Computed values

vysotskite (PdS) in P42/m was studied in HSE, where its computed band gap equals 0.85 eV. Experiment gives it a band gap of 1.6 eV.
Ba3In2O6 in I4/mmm was studied in HSE, where its computed band gap equals 2.12 eV. As measured, it has a band gap of 2.8 eV (tetragonal, powder).
Within DD-r²SCANH with spin-orbit coupling, BaLaGa3O7 in Cmm2 is found to have a computed band gap of 6.51 eV.
Ge2As2Se5 in P-3m1 was studied in HSE, where its computed band gap equals 0.70 eV.
Zr3WN6 in Cmc21 was studied in G0W0 with spin-orbit coupling, where its computed band gap equals 2.56 eV.
Ti2SnO6 in Pbcn (non-spin-polarized) was studied in r²SCAN, where its computed band gap equals 3.08 eV.
Within HSE, SrCa7Hf12O32 in Cm is found to have a computed band gap of 5.85 eV.
LiHf2N3 in Cmcm was studied in HSE, where its computed band gap equals 1.54 eV.
Zr15MoO32 in P1 was studied in HSE, where its computed band gap equals 3.15 eV.
In3AlO6 in R-3 was studied in HSE, where its computed band gap equals 3.40 eV.
Within HSE, Na2Y(CO3)F3 in Pbca is found to have a computed band gap of 7.47 eV.
Within r²SCAN, SmHfF7 in P21 (remark: 4f levels left out) is found to have a computed band gap of 7.60 eV.